DFT results

Formula, Symmetry, Case, Method, Remark, Result, experiment
ordered GeS0.25Se0.75, "Cm, monoclinic", -, PBE, -, CBM effective mass 0.24 m0, -
ordered Ga0.5Al0.5N, "P3m1, trigonal", -, PBE, -, volume 11.2 Å³ per atom, -
MnLi2O2, "P-3m1, trigonal", +0.5% uniaxial strain along [0001], SevenNet-l3i5 (machine-learned potential), -, volume 9.6 Å³ per atom, unstrained MnLi2O2 (P-3m1): volume 9.38 Å³/atom (diffraction)
CrLiAsCl, "P3m1, trigonal", -, MACE-MPA-0 (machine-learned potential), -, formation enthalpy -0.67 eV atom⁻¹, -
AlIn2As2Sb, "Imm2, orthorhombic", -, GW (G0W0@PBE), -, computed electronic band gap 0.75 eV, -
YCrO4 (yttrium chromate(V)), "I4_1/a, tetragonal", -1% biaxial strain in the (001) plane, PET-OMat-S (machine-learned potential), -, strain energy 1.944 meV/atom; average of the two in-plane principal stresses (tension taken as positive) -2.678 GPa, -
BaAu3Ga4, P4/mmm, -, PBE, -, formation enthalpy -0.47 eV atom⁻¹, -
CrVCN, Cm, -, PBEsol, not the ground state, D_calc 6.317 g cm⁻³; average nearest-neighbour interatomic distance 2.004 angstrom; a-axis length 4.970 angstrom; lattice parameter b 2.925 angstrom; c 4.958 angstrom; lattice parameter β (conventional cell) 109.8 deg, -
Si2GeO6, "C2, monoclinic", -, PBE, doubtful, hole effective mass mh* harmonically averaged over directions 3.640 m0, -
ordered Sn0.25Si0.75O2, "Pmmm, orthorhombic", -1% biaxial strain in the (001) plane, PBEsol, -, volume 8.8 Å³ per atom, -
YGaIn2N4, "Pm, monoclinic", "+2% uniaxial strain along [001], other dimensions held", SevenNet-l3i5 (machine-learned potential), -, strain energy 3.946 meV/atom; axial stress under uniaxial loading (tensile positive) 4.062 GPa, -
Ni2PtFe, "Pmma, orthorhombic", -1.5% biaxial strain in the (100) plane, PBEsol, -, net magnetic moment μ 1.17 Bohr magnetons per atom, -
ordered Hf0.5Ti0.5O2, "P2_1/m, monoclinic", -, PBE, without LO-TO splitting, highest optical phonon frequency at Γ 841 cm^-1, -
HfO2 (hafnium(IV) oxide), "Pca2_1, orthorhombic", -, SCAN, doubtful: it includes the strain energy of another functional's geometry, formation enthalpy -3.90 eV atom⁻¹, "HfO2 (P21/c): formation enthalpy -1145 kJ/mol (298 K, Barin thermochemical tables)"
L10 NiFe, P4/mmm, -, PBE, -, net magnetic moment μ 1.63 Bohr magnetons per atom, "NiFe (alloy, Fm-3m): saturation moment per atom 1.64 μB (magnetic induction)"
IrSi, P213, -, PBE, -, volume 13.6 Å³ per atom, IrSi (Pnma): volume 13.99 Å³/atom (diffraction)
Cd2Ba3As4, "C2/m, monoclinic", -3.6% uniaxial strain along [010], PET-MAD-S 1.6+D3(BJ) (machine-learned potential), -, strain energy 7.542 meV/atom; axial stress under uniaxial loading (tensile positive) -2.238 GPa, -
CuLi3C2O6, "C2/m, monoclinic", at 12 GPa, PBEsol, -, CBM effective mass 1.42 m0, -
TiNiIn, Amm2, -, SCAN, -, net magnetic moment μ 0.35 Bohr magnetons per atom, -
PbCaF4, "R-3m, rhombohedral", -, PET-MAD-S 1.6 (machine-learned potential), -, volume 15.5 Å³ per atom, -
tetragonal PbTiO3, P4mm, +1% biaxial strain in the (001) plane, r2SCANh, -, computed Eg^dir 4.014 eV, -
InSe (indium(II) selenide), -, "atomically thin sheet, +4% uniaxial strain along a shortest lattice vector", PBE, -, CBM depth below vacuum 4.05 eV, -
ZrSiC2, P-6m2, -, rev-vdW-DF2, -, formation enthalpy 0.41 eV atom⁻¹, -
Ba2PCl, R-3m, +3% uniaxial strain along [1-100], PET-OMat-S (machine-learned potential), -, volume 36.9 Å³ per atom, unstrained Ba2PCl (R-3m): volume 35.15 Å³/atom (diffraction)
MgCu6O7, C2/m, -, PBEsol, -, volume 9.2 Å³ per atom, -
MgPbSe2, "P3m1, trigonal", on the lattice of PbCdSe2, HSE06@PBE, -, computed electronic band gap 1.59 eV, -
ordered Sn0.5Si0.5O2, "Cmmm, orthorhombic", +0.5% biaxial strain in the (001) plane, PBEsol, -, volume 10.0 Å³ per atom, -
NiAs-type beryllium telluride, -, -, PBEsol, -, formation enthalpy 0.07 eV atom⁻¹, -
Au3Pt4, "R3m, rhombohedral", +3% uniaxial strain along [0001], LDA, -, mean transverse strain ε_trans -0.958 %, -
CdGeBr6, -, sheet, HSE06@PBE, -, computed Eg^dir 2.631 eV, -
ordered Sc0.5In0.5N, "R-3m, rhombohedral", at 6 GPa, PBE, -, static εr 41.4, -
MnP-type iron monoarsenide, "Pnma, orthorhombic", -, rSCAN, -, maximum site-projected spin moment 1.844 Bohr magnetons, "ordered moment 0.5 μB (MnP type, for Fe, double-helical spin order)"